DFT results

Compound, Space group, Method, Remark, Atomic volume [Å³ per atom], expt.
CsKAg₂F₆, I422, DFT (LDA), doubtful, 16, -
InAl₂GaP₃Sb, Pm, DFT-HSE06, -, 24, -
SnGe3, Pmm2, PET-OMat-S (machine-learned potential), -, 27, -
Hf₂NbPd₁₅Si₃, Cmmm, DFT-r2SCAN, -, 15, -
YAuSi, Pnma, DFT-PBEsol, -, 19, YAuSi (P63mc): volume 20.03 Å³/atom (diffraction)
Ag₃AuO₆, P1, SevenNet-l3i5 (machine-learned potential), -, 14, -
Sc₄Rh₈Zn₂CdGa, I4/mmm, DFT-r2SCAN, -, 15, -
orthorhombic BaSiO₃, -, PET-MAD-S 1.6 (machine-learned potential), -, 16, -
Mg4CdHg5Te10, C2, DFT-PBEsol, -, 34, -
cubic perovskite SrSnO₃, -, AM05, -, 14, SrSnO3 (Pnma): volume 13.13 Å³/atom (diffraction)
IrCo₂Ag, R-3m, DFT-PBEsol, -, 13, -
AlIn₂GaSe₂S₂, Cm, DFT (LDA), doubtful: it relaxed to a cell whose proportions differ from the given one's by over 8%, 22, -
Ag₂GaBS₄, I-4, DFT-PBEsol, -, 18, -
K3Ag5F8, Amm2, DFT-HSE06, -, 17, -
PdAuSb2, P-3m1, DFT-PBEsol, -, 22, -
Ba₂SrRuO₅, Immm, DFT-PBEsol, -, 16, -
CdHgTe2, Pnma, DFT-PBEsol, -, 40, -
CaPtSi, P2₁3, DFT-PBEsol, -, 21, -
zircon-type DyVO₄, -, DFT-r2SCAN, -, 13, volume 13.42 Å³/atom (diffraction)
MgPt₃Ga₃, R-3, PET-OMAD-S (machine-learned potential), -, 16, -
ZrRu₂Si₂, I4/mmm, HISS, -, 15, -
CuAuInAlTe₄, I-4, r²SCAN+SOC, -, 30, -
Cs3IrF6, C2/m, DFT-r2SCAN, -, 22, -
La₄BBrCl₄, C2/m, DFT-PBEsol, -, 30, -